DFT results

DFT-PBEsol run on Ca₄SbS₂Cl [I4/mmm], lattice parameters set to Ca₄AsS₂Cl values finished: elastic constant C33 = 121.8 GPa, elastic constant C44 = 23.33 GPa, Poisson's ratio (Hill average) = 0.258, longitudinal speed of sound in a polycrystal = 5.675 km/s, transverse speed of sound in a polycrystal = 3.242 km/s, elastic Debye temperature = 373.7 K
DFT-PBEsol run on RuCoCuAl [P4mm], +3% shear strain between [001] and [110] finished: mean distance to the nearest neighbour = 2.440 Å, shortest distance from Cu to its first shell of neighbours = 2.409 Å, longest distance from Cu to its first shell of neighbours = 3.005 Å
PET-MAD-S 1.6 (machine-learned potential) run on Nb₃Ru intermetallic [Pm3̄n] finished: formation energy = -0.22 eV per atom
EAM (force field) run on MgZr₂Pt₉ intermetallic [P4/mmm] finished: elastic constant C44 = 43.92 GPa, Poisson's ratio (Hill average) = 0.437, longitudinal speed of sound in a polycrystal = 3.043 km/s, transverse speed of sound in a polycrystal = 1.016 km/s, elastic Debye temperature = 134.1 K
mBEEF run on HfTe2 [P63mc] finished: theoretical band gap = 0.00 eV
GW (G0W0 from HSE06) run on Zn₂Sb₂O₇ [C2/m], uniaxially strained by +1.2% along [001] finished: theoretical smallest direct gap = 4.537 eV
DFT (LDA) run on MgCd intermetallic [R3̄m] finished: bulk modulus = 62 GPa
PET-OMat-S+D3(BJ) (machine-learned potential) run on Hg₄SSeTe₂ [P1] finished: formation energy = -0.12 eV per atom
DFT-HSE06 run on strontium calcium oxide SrCaO₂ [P3̄m1], P3̄m1-ordered, unlike-pair fraction 25% finished: volume = 15.3 Å³ per atom
MVS run on CoPd₅ intermetallic [P6̄m2], (0001) biaxial strain, ε = -0.8% finished: magnetic moment = 0.64 μB per atom
PET-OMat-S (machine-learned potential) run on La₂Pd₄GaAl₃ intermetallic [P4̄m2] finished: formation energy = -0.85 eV per atom
N12 run on strontium zinc silicide Sr₄ZnSi₃ [Pmm2] finished: volume = 27.2 Å³ per atom
DFT-HSE06 run on strontium iron molybdate (Sr₂FeMoO₆) [P4/mmm] (remark: doubtful) finished: theoretical band gap = 0.00 eV; vs measured: Sr2FeMoO6 (double perovskite, P4/mmm): band gap = 0 eV (metallic, no gap)
DFT-PBEsol run on IrCo₂NiGa₄ intermetallic [R3̄m] finished: bulk modulus = 199 GPa
DFT-r2SCAN run on lithium tantalum niobium oxide Li₂TaNbO₆ [R3] finished: lattice constant a = 5.136 Å, lattice constant c = 13.84 Å, density = 6.046 g/cm³, mean distance to the nearest neighbour = 1.924 Å
DFT-PBEsol run on Sr3Al2In4 [C2/m] finished: volume = 28.0 Å³ per atom
RPA@r2SCAN run on Ga₃AlN₂P₂ [Pm] finished: formation energy = -0.52 eV per atom
DFT-r2SCAN run on Co2AlSn2 [P-3m1] finished: lattice constant a = 4.179 Å, lattice constant c = 5.228 Å, density = 8.027 g/cm³, mean distance to the nearest neighbour = 2.536 Å, shortest distance from Sn to its first shell of neighbours = 2.538 Å, longest distance from Sn to its first shell of neighbours = 2.988 Å
DFT-PBEsol run on anatase titania [I4₁/amd], (001) biaxial strain, ε = +1% (remark: without LO-TO splitting) finished: highest zone-center phonon = 598 cm⁻¹; vs measured: unstrained TiO2 (anatase, I41/amd): highest zone-centre phonon = 639 cm⁻¹ (powder, Raman)
DFT-PBEsol run on VCu₅ intermetallic [Cmmm] finished: density of states within about 0.2 eV of the Fermi level = 0.719 states/eV per atom, spin polarisation near the Fermi level = 24.68 %, largest spin moment on one atom = 1.596 μB
DFT-r2SCAN run on ScPb2NbO6 [P4/mmm] (remark: doubtful) finished: hole mass (harmonic mean over directions) = 0.499 m_e
HSE12s run on gray arsenic, under 2 GPa finished: density of states within about 0.2 eV of the Fermi level = 0.040 states/eV per atom
DFT-r2SCAN run on AgGaTe2 [I4/mcm] finished: theoretical band gap = 0.00 eV; vs measured: AgGaTe2 (I-42d): band gap = 1.32 eV
DFT-PBEsol run on ZnSiO3 [Ibam], +1% uniaxial strain along [001] finished: static dielectric constant = 5.7